HSE06+D3 run on TeSe2 in C2 finished: shortest distance from Se to its first shell of neighbours = 2.380 Å, longest distance from Se to its first shell of neighbours = 2.563 Å
MACE-MPA-0 (machine-learned potential) run on K2H2Te in C2/c finished: shear modulus (Hill average) = 3.62 GPa, Young's modulus (Hill average) = 9.95 GPa, Poisson's ratio (Hill average) = 0.376, longitudinal speed of sound in a polycrystal = 2.718 km/s, transverse speed of sound in a polycrystal = 1.214 km/s, elastic Debye temperature = 134.1 K
DFT-HSE06 run on Ag2Sn in P-1 finished: density of states within about 0.4 eV of the Fermi level = 0.285 states/eV per atom
MACE-MPA-0 (machine-learned potential) run on Ba2CuS3 in Immm finished: bulk modulus = 49 GPa
PET-MAD-S 1.6+D3(BJ) (machine-learned potential) run on CdMg6S7 in R3m finished: lowest optical phonon at the zone centre (negative if imaginary) = 31.80 cm⁻¹
TASK run on AgAlSe2 (silver aluminum selenide) in P3m1 finished: calculated smallest direct gap = 2.445 eV [measured: AgAlSe2 (I-42d): band gap 2.7 eV (powder, diffuse reflectance)]
DFT-PBEsol run on ordered Hf0.25Zr0.75 in Pmm2 finished: volume = 22.3 Å³ per atom
TPSS run on GaBAsSb in Pmm2, at 3 GPa finished: density of states within about 0.2 eV of the Fermi level = 0.046 states/eV per atom
DFT-PBEsol run on Ba2La2InGa3Al4 in I4mm, on the lattice of Ba2Sr2InGa3Al4 (remark: without LO-TO splitting) finished: top optical phonon = 263 cm⁻¹
DFT-r2SCAN run on FeCoNi2 in P4/mmm, -1% biaxial strain in the (001) plane finished: net moment = 1.48 μB per atom
CAM-B3LYP run on K2MgTe2 in Ibam finished: calculated smallest direct gap = 5.837 eV
DFT-PBEsol run on ZrPtPd2 in Cmcm finished: energy of formation = -0.93 eV per atom
DFT-r2SCAN run on Ti7MnGe4 in C2/m finished: volume = 15.5 Å³ per atom
PET-MAD-S 1.6 (machine-learned potential) run on InCu in P6_3/mmc, at 20 GPa finished: lowest optical phonon at the zone centre (negative if imaginary) = 143.2 cm⁻¹
DFT (LDA) run on NbCdI4 in C2/m (remark: doubtful: it includes the strain energy of another functional's geometry) finished: energy of formation = -0.68 eV per atom
DFT-PBEsol run on La2Ir in Pnnm finished: density of states within about 0.4 eV of the Fermi level = 0.919 states/eV per atom, Drude plasma energy (mean over directions) = 2.986 eV, resistivity times mean free path, ρλ (mean over directions) = 21.76 10⁻¹⁶ Ω m²